Simulation summary

MS2, Reuss's bound, as under hydrostatic pressure gives Na2Mg(CO3)2 in R-3 a bulk modulus K of 71 GPa. In experiments on it, the bulk modulus is 71.1 GPa (single crystal, synchrotron single-crystal XRD in a diamond-anvil cell to 13.7 GPa).
AFQMC, under hydrostatic pressure predicts that diamond cubic Si in Fd-3m (on the r2SCAN structure) (remark: in a supercell of 8 atoms, carried to the infinite crystal by the RPA) has a bulk modulus K of 101 GPa. Experimentally, it has a bulk modulus of 102 GPa (diamond structure, single crystal).
LDA, under hydrostatic pressure gives orthorhombic LaGaO3 a bulk modulus K of 186 GPa. As measured, it has a bulk modulus of 172 GPa (isothermal equation of state from diffraction to 2.2 GPa).
DFT-PBE predicts that layered LiCoO2 in R-3m has a bulk modulus K of 147 GPa. Experimentally, it has a bulk modulus of 141 GPa (layered rhombohedral (O3), powder, 300 K, high-pressure synchrotron XRD).
PBEsol, Reuss's bound at 300 K, on the crystal relaxed again in that gives rock-salt CsF a bulk modulus K of 22 GPa. Measurements on it find a bulk modulus of 25 GPa.
PBEsol, under hydrostatic pressure predicts that tetragonal TbPO4 has a bulk modulus K of 146 GPa.
AM05 gives 1T-TiSe2 in P-3m1 a bulk modulus K of 19 GPa.
r2SCAN+rVV10 predicts that trippkeite CuAs2O4 has a bulk modulus K of 44 GPa.
BEEF-vdW predicts that Tl3AsSe3 in R3m has a bulk modulus K of 11 GPa.
r2SCAN, Reuss's bound at 300 K predicts that benitoite (BaTiSi3O9) has a bulk modulus K of 116 GPa. In the lab, BaTiSi3O9 (P-6c2) shows a bulk modulus of 117.9 GPa (benitoite, low-pressure hexagonal, single crystal, single-crystal X-ray diffraction compression).
LAK gives ulexite (NaCaB5O6(OH)6·5H2O) a bulk modulus K of 44 GPa.
DFT-r2SCAN gives tetragonal spinel Mn3O4 a bulk modulus K of 143 GPa. In experiments on Mn3O4 (I41/amd), the bulk modulus is 137.4 GPa.
LAK gives AlSb a bulk modulus K of 52 GPa. Experiment gives it a bulk modulus of 58.17 GPa.
DFT-PBEsol gives tongbaite (Cr3C2) a bulk modulus K of 350 GPa. When it is measured, the bulk modulus is 319 GPa (polycrystal, ultrasonic interferometry).
B3LYP gives hcp Tl a bulk modulus K of 23 GPa. When it is measured, the bulk modulus is 37.53 GPa (isothermal).
rev-vdW-DF2 gives eulytite-type Bi4Ge3O12 a bulk modulus K of 57 GPa.